Computed values

formula & symmetry & system & method & result & measured \\
\hline
Ni$_5$AuSn$_6$ & No. 148 & at 8 GPa & PBEsol & lowest optical phonon at the zone centre (negative if imaginary) 69.91 cm⁻¹ & - \\
Cs$_2$SnI$_3$Br & No. 107 & - & SevenNet-0 (machine-learned potential) & lowest optical phonon at the zone centre (negative if imaginary) -27.91 cm⁻¹ & - \\
Rh$_3$AsP & No. 24 & +1.6% biaxial strain in the (100) plane & PET-OMat-S (machine-learned potential) & lowest optical phonon at the zone centre (negative if imaginary) -54.85 cm⁻¹ & - \\
NiSnP & No. 216 & - & r2SCAN & lowest optical phonon at the zone centre (negative if imaginary) 143.2 cm⁻¹ & - \\
W2IrRu & P4/mmm & - & HSE06 & lowest optical phonon at the zone centre (negative if imaginary) 104.7 cm⁻¹ & - \\
Sr$_2$AlGeP & No. 11 & - & PET-OMAD-S (machine-learned potential) & lowest optical phonon at the zone centre (negative if imaginary) 41.18 cm⁻¹; mean lattice thermal conductivity at 300 K 1.324 W/(m K); mean lattice thermal conductivity at 300 K with a single isotope of each element 1.330 W/(m K) & - \\
FeIn & P4/mmm & - & PBEsol & lowest optical phonon at the zone centre (negative if imaginary) 209.5 cm⁻¹ & - \\
CsLiI2 & P4/nmm & - & r2SCAN & lowest optical phonon at the zone centre (negative if imaginary) 21.99 cm⁻¹ & - \\
AgPN$_2$ & No. 122 & - & PBEsol & lowest optical phonon at the zone centre (negative if imaginary) 94.73 cm⁻¹; mean electronic relative permittivity 6.210; long-wavelength refractive index (mean over directions) 2.492; birefringence (extraordinary less ordinary index) -0.069 & - \\
KHSe & No. 160 & - & r2SCAN & lowest optical phonon at the zone centre (negative if imaginary) 93.33 cm⁻¹ & - \\
WZnAl2 & I-4m2 & at 5 GPa & HISS & lowest optical phonon at the zone centre (negative if imaginary) 154.6 cm⁻¹ & - \\
LaSb$_2$O$_4$I & No. 123 & - & SevenNet-0 (machine-learned potential) & lowest optical phonon at the zone centre (negative if imaginary) 32.38 cm⁻¹ & - \\
InCuAsO$_4$ & No. 82 & - & r2SCAN & lowest optical phonon at the zone centre (negative if imaginary) 38.11 cm⁻¹ & - \\
Pb5S4Se & R3m & - & r2SCAN & lowest optical phonon at the zone centre (negative if imaginary) 31.67 cm⁻¹ & - \\
2H-tin disulfide & - & +1.6% uniaxial strain along [11-20] & rev-vdW-DF2 & lowest optical phonon at the zone centre (negative if imaginary) 187.0 cm⁻¹; mean lattice thermal conductivity at 300 K 8.685 W/(m K); lattice thermal conductivity across the c axis at 300 K 11.97 W/(m K); lattice thermal conductivity along the c axis at 300 K 2.106 W/(m K); mean lattice thermal conductivity at 300 K with a single isotope of each element 8.840 W/(m K) & SnS2 (P-3m1): thermal conductivity = 3.45 W/(m K) (nanostructure, 16 nm, in the basal plane, 295 K, microfabricated thermoelectric measurement platform) \\
Zr$_3$CuZn$_2$ & No. 123 & - & MACE-MPA-0 (machine-learned potential) & lowest optical phonon at the zone centre (negative if imaginary) 86.69 cm⁻¹ & - \\